Computed values

EAM (force field) gives FeCo4Ni [P3m1] a C44 of 54.50 GPa, a Hill-averaged Poisson ratio of 0.344, a longitudinal sound velocity vl (polycrystalline) of 5.341 km/s, a polycrystalline shear wave velocity of 2.607 km/s and an elastic Debye temperature θD of 390.2 K.

PET-OMat-S (machine-learned potential) predicts that Pt2Pd3Ge2Sn3 [P3m1] has a C44 of 17.17 GPa and a Hill-averaged Poisson ratio of 0.465.

MACE-MPA-0 (machine-learned potential) predicts that Hf3AlC2 MAX phase [P63/mmc] has a C44 of 110.1 GPa, a Hill-averaged Poisson ratio of 0.228, a longitudinal sound velocity vl (polycrystalline) of 5.596 km/s, a polycrystalline shear wave velocity of 3.323 km/s and an elastic Debye temperature θD of 441.6 K.

GGA-PBE predicts that ordered In0.5Ga0.5Sb [P3m1] (remark: doubtful) has a C44 of 18.30 GPa, a Hill-averaged Poisson ratio of 0.261, an empirical-model Hv of 3.387 GPa, a longitudinal sound velocity vl (polycrystalline) of 3.604 km/s, a polycrystalline shear wave velocity of 2.049 km/s and an elastic Debye temperature θD of 210.9 K.

PET-OMAD-S (machine-learned potential) gives Re2Si [I4/mmm] a C44 of 167.6 GPa, a Hill-averaged Poisson ratio of 0.302, a longitudinal sound velocity vl (polycrystalline) of 5.410 km/s, a polycrystalline shear wave velocity of 2.880 km/s and an elastic Debye temperature θD of 403.1 K.

PET-MAD-S 1.6+D3(BJ) (machine-learned potential) gives ordered InSe0.5S0.5 [P-6m2] a C44 of 10.26 GPa.

GGA-PBE gives In2AsSb [P-4m2] (remark: doubtful) a C44 of 27.71 GPa, a Hill-averaged Poisson ratio of 0.289, an empirical-model Hv of 3.190 GPa, a longitudinal sound velocity vl (polycrystalline) of 3.624 km/s, a polycrystalline shear wave velocity of 1.975 km/s and an elastic Debye temperature θD of 205.1 K.

SevenNet-0 (machine-learned potential) predicts that Ru2PtAgAl2 [P4mm] (remark: doubtful: it relaxed to a cell whose proportions differ from the given one's by over 8%) has a C44 of 63.77 GPa, a Hill-averaged Poisson ratio of 0.401, a longitudinal sound velocity vl (polycrystalline) of 4.934 km/s, a polycrystalline shear wave velocity of 2.008 km/s and an elastic Debye temperature θD of 276.2 K.

GGA-PBE gives L10 AuPd a C44 of 64.14 GPa, a Drude plasma energy ħω_p averaged over directions of 6.254 eV, an unscreened plasma energy in the basal plane of 6.435 eV, a Drude ħω_p (c-axis component) of 5.876 eV, a direction-averaged resistivity scaling figure of merit (ρ0λ) of 9.728 10⁻¹⁶ Ω m² and a ρλ figure of merit for basal-plane transport of 8.702 10⁻¹⁶ Ω m².

SevenNet-l3i5 (machine-learned potential) gives InO4ScZn [R3m] a C44 of 49.45 GPa, a Hill-averaged Poisson ratio of 0.339, a longitudinal sound velocity vl (polycrystalline) of 6.281 km/s, a polycrystalline shear wave velocity of 3.101 km/s and an elastic Debye temperature θD of 439.7 K.

MACE-MPA-0 (machine-learned potential) predicts that CaMoO2S [P4/mmm] has a C44 of 12.73 GPa and a Hill-averaged Poisson ratio of 0.322.

MACE-MPA-0 (machine-learned potential) predicts that Cs2NiO2 [I4/mmm] has a C44 of 10.83 GPa, a Hill-averaged Poisson ratio of 0.301, a longitudinal sound velocity vl (polycrystalline) of 2.989 km/s, a polycrystalline shear wave velocity of 1.594 km/s and an elastic Debye temperature θD of 175.6 K.

SevenNet-l3i5 (machine-learned potential) predicts that Cs2AgPBr6 [P4/mmm] has a C44 of 8.27 GPa, a Hill-averaged Poisson ratio of 0.274, a longitudinal sound velocity vl (polycrystalline) of 2.945 km/s, a polycrystalline shear wave velocity of 1.643 km/s and an elastic Debye temperature θD of 169.6 K.

GGA-PBEsol gives AgCd [Pm-3m] (keeping the MgAg lattice) a C44 of 63.54 GPa and a Hill-averaged Poisson ratio of 0.402.

PET-OMat-S (machine-learned potential) gives RuCoNi [I4mm] a C44 of 160.9 GPa, a Hill-averaged Poisson ratio of 0.252, a longitudinal sound velocity vl (polycrystalline) of 5.719 km/s, a polycrystalline shear wave velocity of 3.294 km/s and an elastic Debye temperature θD of 478.7 K.

PET-OMat-S (machine-learned potential) predicts that AuCoZn2 [P4/mmm] has a C44 of 68.05 GPa and a Hill-averaged Poisson ratio of 0.362.

Stillinger-Weber (force field) gives ordered Hg0.5Zn0.5S [P3m1] a C44 of 22.70 GPa, a Hill-averaged Poisson ratio of 0.352, a longitudinal sound velocity vl (polycrystalline) of 4.465 km/s, a polycrystalline shear wave velocity of 2.133 km/s and an elastic Debye temperature θD of 253.6 K.

DFT-LDA predicts that B2NP [P-6m2] has a C44 of 10.50 GPa.

PBE+D3(BJ) predicts that wurtzite HgSe [P6_3mc] (remark: doubtful) has a C44 of 9.68 GPa, a Hill-averaged Poisson ratio of 0.392, a longitudinal sound velocity vl (polycrystalline) of 2.842 km/s, a polycrystalline shear wave velocity of 1.199 km/s and an elastic Debye temperature θD of 130.1 K. Experimentally, HgSe (F-43m) has a Poisson's ratio of 0.361 (isotropic average of measured elastic constants). Experimentally, HgSe (sphalerite, F-43m) has a Debye temperature of 153 K (0 K).

PET-OMAD-S (machine-learned potential) predicts that CGe3 [P3m1] has a C44 of 11.31 GPa.

SevenNet-l3i5 (machine-learned potential) gives AlMg4Sr [P-6m2] a C44 of 10.22 GPa.

SevenNet-l3i5 (machine-learned potential) predicts that Li4In2PbSn [R-3m] has a C44 of 7.74 GPa.

PET-MAD-S 1.6+D3(BJ) (machine-learned potential) gives Se [P3_121] (remark: doubtful: it relaxed to a cell whose proportions differ from the given one's by over 8%) a C44 of 15.14 GPa and a Hill-averaged Poisson ratio of 0.239. Experiment gives it a C44 of 18.3 GPa (single crystal) and a Poisson's ratio of 0.27.

SevenNet-l3i5 (machine-learned potential) gives Al2O6SrZr [P4/mmm] a C44 of 122.6 GPa, a Hill-averaged Poisson ratio of 0.251, a longitudinal sound velocity vl (polycrystalline) of 7.996 km/s, a polycrystalline shear wave velocity of 4.612 km/s and an elastic Debye temperature θD of 700.2 K.